Computed values

| Compound | Symmetry | System | Functional | Remark | Calculated minimum direct band gap [eV] | experimental value |
|---|---|---|---|---|---|---|
| AlSc2Ga3N6 | P3m1 | - | HSEsol | - | 3.075 | - |
| BaZnOS | Cmcm | - | HSE06@PBE | - | 3.662 | - |
| SnSi5 | P3m1 | - | rSCAN | - | 0.676 | - |
| defect chalcopyrite CdIn2Se4 | - | - | WC | - | 0.893 | smallest direct gap = 1.49 eV (β, absorption edge) |
| Ca2MgH4Bi2O10 | P-1 | - | HSE06@PBE | - | 3.142 | - |
| Sn2CSiO8 | C2 | +2% isotropic strain within the (100) plane | HSE06@PBE | - | 4.244 | - |
| wurtzite AlP | - | - | PBEsol | - | 2.311 | AlP (F-43m): smallest direct gap = 3.62 eV (experimental value from Madelung's handbook) |
| PbHgS2 | P3m1 | - | LDA | - | 0.815 | - |
| Sr2ZrPbO6 | P4/mmm | - | LDA | - | 1.112 | - |
| fluorite CdF2 | - | at a pressure of 4 GPa | HSE06@PBE | - | 5.692 | CdF2 (Fm-3m) at ambient pressure: smallest direct gap = 8.4 eV |
| K2Cu2SeTe | P4mm | - | HSE06 | - | 1.516 | - |
| SnGe2SiO8 | Pm | uniaxial strain ε = -4.5% along [010] | HSE06@PBE | - | 3.978 | - |
| ordered As2S1.5Se1.5 | - | 2D slab, -1% equibiaxial in-plane strain | HSE06@PBE | - | 1.677 | - |
| InAlPSb | R3m | -1% isotropic strain within the (0001) plane | LDA | doubtful: the gap is so narrow that the bands may be crossed or inverted | 0.041 | - |
| AlBN2 | Amm2 | at 4 GPa | r2SCAN0 | - | 5.411 | - |
| RuSe2 | Pnnm | -2.4% strain along the [010] axis, no transverse cell relaxation | GW (G0W0 from PBE) | - | 1.232 | - |